When CrLa2O6 (C2/c) is measured, the highest zone-centre phonon is 921 cm⁻¹ (powder, Raman). When CrLa$_2$O$_6$ (space group C2/c) is calculated with r2SCAN (remark: without LO-TO splitting), the highest Γ-point phonon frequency is 959 cm⁻¹. We ran r2SCAN+U on LiInMo3O8 (space group P3m1) (remark: without LO-TO splitting) and found that its highest Γ-point phonon frequency is 791 cm⁻¹. We ran r2SCAN on cubic SrZrO3 (space group Pm-3m) (remark: has imaginary modes; without LO-TO splitting) and found that its highest Γ-point phonon frequency is 565 cm⁻¹. When MgCd4S5 (space group I-4) is calculated with r2SCAN+rVV10 (remark: without LO-TO splitting), the highest Γ-point phonon frequency is 347 cm⁻¹. When In$_2$Cs$_3$Br$_9$ (space group P6$_3$/mmc) is calculated with r2SCAN+rVV10 (remark: without LO-TO splitting), the highest Γ-point phonon frequency is 215 cm⁻¹. When Ru$_7$W (space group P$\bar{6}$m2) is calculated with r2SCAN (remark: without LO-TO splitting), the highest Γ-point phonon frequency is 246 cm⁻¹. We ran r2SCAN on AuYSi (space group P6$_3$/mmc) (remark: has imaginary modes; without LO-TO splitting) and found that its highest Γ-point phonon frequency is 324 cm⁻¹. When Ca5Cu6O12 (space group P2/c) is calculated with r2SCAN (remark: has imaginary modes; without LO-TO splitting), the highest Γ-point phonon frequency is 667 cm⁻¹.